Simulation summary

At the r2SCAN meta-GGA level, Mn₃CN [Cmcm] shows a heat of formation of -0.26 eV/atom.
At the G0W0 from r²SCAN level, chalcopyrite lithium aluminum ditelluride (start: r²SCAN) shows a smallest direct quasiparticle gap from G0W0 on top of r2SCAN of 3.74 eV and a r2SCAN-based G0W0 direct–fundamental gap difference of 0.00 eV.
At the r2SCAN meta-GGA level, Ba₂CuFeS₄ [P-1] shows a net magnetic moment μ of 0.03 Bohr magnetons per atom.
According to r2SCAN meta-GGA, EuMgSi [Pnma] has a shear modulus G of 37 GPa and an elastic modulus (E) of 89 GPa.
According to r2SCAN meta-GGA, Gd2RuGe2 [C2/m] has a compression modulus of 96 GPa.
According to r2SCAN meta-GGA, Ca₂In₂Te₃ [R-3m] has a calculated density of 5.04 g/cm^3, an energy relative to the most stable decomposition products of 42 meV/atom and an energy of cohesion of 3.45 eV/atom.
According to r²SCAN+U, Co₂O(PO₄) [Imma] has a site magnetic moment (max.) of 2.98 μ_B and a Js of 0.13 T.
According to r²SCAN+U, FeF3 [C2221] has a calculated density of 3.22 g/cm^3 and an energy relative to the most stable decomposition products of 177 meV/atom. In experiments on FeF3 (D0_12, R-3c), the density is 3.52 g/cm³.
According to HSE06 hybrid DFT, Zn₂NBr [Pna2₁] has a heat of formation of -0.47 eV/atom.
According to HSE06 hybrid DFT, Ca₂ZnAs₂ [Cmc2₁] has a calculated minimum vertical gap between the valence and conduction bands of 1.62 eV, a calculated density of 4.09 g/cm^3 and an energy relative to the most stable decomposition products of -76 meV/atom.
At the r2SCAN meta-GGA level, Ge(SeO3)2 [P21/c] shows a heat of formation of -1.12 eV/atom.
According to GGA-PBEsol, filled skutterudite CeFe₄P₁₂ (compare: mixture) has a V0 (PBEsol) of 13.44 A^3/atom and an energy of formation ΔEf (GGA-PBEsol) of -0.792 eV/atom.
According to r2SCAN meta-GGA, KNaPtAs₂ [P-1] has an atomic volume of 21.8 A^3/atom.
At the HSE06 hybrid DFT level, TiVO₄ [Pnc2] shows a calculated band gap of 1.70 eV.
At the HSEsol level, BaCdOTe [P6₃mc] shows an atomic volume of 27.3 A^3/atom.
At the r²SCAN+rVV10 level, Rb₃Mg₂Br₄F₇ [I4/mmm] shows a calculated band gap of 1.88 eV.
According to GGA-PBE, PbS [P63/mmc] has a calculated minimum vertical gap between the valence and conduction bands of 1.45 eV. As measured, PbS (rocksalt, Fm-3m) has a smallest direct gap of 0.41 eV (300 K).
At the r²SCAN+U level, MgNiP₂O₇ [C2] shows a heat of formation of -2.48 eV/atom.
At the r²SCANh level, Li4SnO4 [P-43m] shows a calculated minimum vertical gap between the valence and conduction bands of 4.39 eV, a calculated density of 3.89 g/cm^3 and an energy relative to the most stable decomposition products of 89 meV/atom.
According to r2SCAN meta-GGA, RaSr2WO6 [R3m] has an atomic volume of 16.1 A^3/atom.
According to GGA-PBE, Cs₂Sn₂O₃ [R-3m] has a calculated band gap of 1.15 eV.
At the HSE06 hybrid DFT level, Be3H4F2 [C2] shows a calculated band gap of 6.41 eV.
According to r2SCAN meta-GGA, Tl₂CdSnS₄ [Pmma] has a heat of formation of -0.56 eV/atom.
At the r2SCAN meta-GGA level, HgTe (mercury(II) telluride) [I-43d] shows a net magnetic moment μ of 0.00 Bohr magnetons per atom.
According to r²SCAN+U, CoO (cobaltous oxide) [P-3m1] has an atomic volume of 9.9 A^3/atom. In the lab, CoO (Fm-3m) shows a volume of 9.68 Å³/atom (diffraction).
According to HSE06 hybrid DFT, LiAgIn₂Te₄ [P222₁] has a calculated band gap of 1.57 eV.
At the r²SCAN+U level, NaNiO₂ (sodium nickel dioxide) [P2₁/c] shows an atomic volume of 9.8 A^3/atom. Experiment gives NaNiO2 (C2/m) a volume of 9.98 Å³/atom (diffraction).
At the r2SCAN meta-GGA level, Li2PrMg3Bi4 [P-3m1] (remark: 4f moments left out) shows a net magnetic moment μ of 0.00 Bohr magnetons per atom.
At the r2SCAN meta-GGA level, PbEu₂SnTe₄ [P4/mmm] shows a shear modulus G of 22.6 GPa and an elastic modulus (E) of 57 GPa.
At the GGA-PBE level, CuTe₂I [P2₁/c] shows an atomic volume of 35.3 A^3/atom. As measured, it has a volume of 30.99 Å³/atom (diffraction).
At the r2SCAN meta-GGA level, Sr₃Cr₂Ir₂O₁₂ [Pn-3m] shows a calculated minimum vertical gap between the valence and conduction bands of 0.40 eV.
According to GGA-PBE, CrF₂ (chromous fluoride) [P4/nbm] has a calculated band gap of 1.82 eV.